DFT results

1. YCrS3 (space group Pnma): r2SCAN V/N 19.1 A^3/atom
2. TaRu (space group P4/mmm, #123): r2SCAN V/N 15.7 A^3/atom; vs measured: volume 15.79 Å³/atom (diffraction)
3. ZrIBr (space group R-3m): r²SCAN+rVV10 V/N 27.8 A^3/atom
4. LiRh2Ga3 (space group P-3m1, #164): PBEsol V/N 13.4 A^3/atom
5. KFePtO4 (space group Pnma, #62): r²SCAN+U V/N 13.5 A^3/atom
6. Fe3Ge (space group Pm-3m, #221): revTPSS V/N 11.5 A^3/atom; vs measured: Fe3Ge (P63/mmc): volume 12.21 Å³/atom (diffraction)
7. K2PbUO6 (space group Fm-3m, #225): HSE06 V/N 15.0 A^3/atom
8. YTc6Si2 (space group I4/mmm, #139): r²SCAN+rVV10 V/N 15.6 A^3/atom
9. PaMn2 (space group I4/mmm, #139): r2SCAN V/N 18.4 A^3/atom
10. Li3DyMg4 (space group Im-3m, #229): r2SCAN V/N 24.0 A^3/atom
11. Pd19Pt2Au6O30 (space group Immm): r2SCAN V/N 12.9 A^3/atom
12. CaOs6Si4 (space group P-6m2): r2SCAN V/N 14.3 A^3/atom